DFT results

ScTiO3 [R-3c] by DFT (PBE) => volume 11.1 Å³/atom
Sn2S3Se [P3m1], at 1 GPa by PBE+D3(BJ) (remark: doubtful) => mean electronic relative permittivity 9.729
Al$_6$PAs$_3$Sb$_2$ [Pmm2] by PBEsol+D3 => electron effective mass 0.38 m_e
GeSi$_2$O$_6$ [C222], +1% strain applied along the [001] axis by DFT (PBEsol) => electron effective mass 0.54 m_e
Ti$_2$SiGe$_3$ [P3m1] by r2SCAN+rVV10 => density of states within about 0.2 eV of the Fermi level 0.375 states/eV per atom
Pb$_5$C$_4$Ge [R3m] by MACE-MPA-0 (machine-learned potential) => shear modulus (Hill average) 20.18 GPa, Young's modulus (Hill average) 54.96 GPa, elastic constant C11 106.2 GPa, elastic constant C12 48.87 GPa, elastic constant C13 48.96 GPa, elastic constant C33 91.12 GPa
rutile SnO$_2$, under biaxial strain of +1% in the (001) plane by MACE-MPA-0+D3(BJ) (machine-learned potential) => energy relative to the unstrained cell 2.093 meV/atom, mean in-plane stress, positive in tension 2.686 GPa
rutile TiO2 [P42/mnm], +0.5% biaxial strain in the (001) plane by DFT (PBEsol) => energy relative to the unstrained cell 0.462 meV/atom, mean in-plane stress, positive in tension 1.804 GPa
Sc$_2$TaNbN$_4$ [P3m1], at a pressure of 2.5 GPa by DFT (PBE) => density of states within about 0.4 eV of the Fermi level 0.121 states/eV per atom
Ti$_3$Co$_3$Ge$_2$Si [P$\bar{6}$] by optB88-vdW => volume 13.6 Å³/atom
InSbSe$_2$Te [R3m] by PBE+D3(BJ) => elastic constant C44 9.50 GPa
In3GaTeSe3 [Pm], -2.25% biaxial strain in the (001) plane by PET-MAD-S 1.6+D3(BJ) (machine-learned potential) => volume 28.6 Å³/atom
La2HgPbSi2 [Imm2] by rSCAN => density of states within about 0.2 eV of the Fermi level 0.346 states/eV per atom
InGaPAs [Pmn21], -1% biaxial strain in the (001) plane by DFT (PBE) => volume 24.8 Å³/atom
γ-InSe [R3m], at 4.5 GPa by PET-OMAD-S+D3(BJ) (machine-learned potential) => volume 24.8 Å³/atom
GaSe [P63/mmc] by PET-OMAD-S (machine-learned potential) (remark: doubtful: it includes the strain energy of another functional's geometry) => energy relative to the P-6m2 structure 263.9 meV/atom
Pb$_4$S$_2$SeTe [Pm], under biaxial strain of +0.75% in the (100) plane by rev-vdW-DF2 => longest distance from S to its first shell of neighbours 3.256 Å, strain normal to the (100) plane -0.845 %
Mn$_6$GaSn [P$\bar{6}$m2], -1.6% strain applied along the [0001] axis by DFT (PBEsol) => magnetic moment 0.98 μB/atom
hcp Mg, at a pressure of 6 GPa by PW91 => volume 20.1 Å³/atom [lab value: Mg (P63/mmc) at ambient pressure: volume 23.24 Å³/atom (diffraction)]
TiNbCo$_4$ [F$\bar{4}$3m] by revPBE => volume 12.7 Å³/atom
rocksalt NaBr, at a pressure of 2 GPa by GW (G₀W₀@PBE) => theoretical smallest direct gap 6.645 eV [lab value: NaBr (Fm-3m) at ambient pressure: band gap 7.1 eV]
CoNi$_2$ [P$\bar{3}$m1], +2.25% shear, axes [1$\bar{1}$00] and [0001] by DFT (PBEsol) => magnetic moment 0.98 μB/atom
cubic Laves phase LuAl$_2$ by DFT (PBE) => theoretical band gap 0.00 eV [lab value: band gap 0 eV (C15 (Cu2Mg type), a metal, no gap)]
Na$_4$H$_3$F [P4/mmm], +1.5% shear, axes [110] and [001] by SevenNet-l3i5 (machine-learned potential) => lowest optical phonon at the zone centre (negative if imaginary) 92.70 cm⁻¹